First-principles data

wurtzite GaN (P63mc, No. 186) (+1.5% (0001) biaxial strain) was studied in DFT (PBE), where its volume equals 12.0 Å3/atom. Measurements on unstrained GaN (P63mc) find a volume of 11.52 Å³/atom (diffraction).